[AM05] rhombohedral ordered Mg0.5Zn0.5O [R-3m], substitutional Ga on the Zn site, 1/7 substitution: calculated widest gap in the density of states around EF = 2.379 eV, calculated energy gap between occupied and unoccupied states = 0.000 eV [experimental value: Mg0.5Zn0.5O (alloy, P63mc): band gap 4.5 eV (film)]
[SevenNet-0 (machine-learned potential)] Sc2InN3 [P-3m1], Pb substituting for In, under +3% of biaxial strain in the (0001) plane ({111} on the underlying cubic axes), 1 in 4: ΔE_sub = 1.9 eV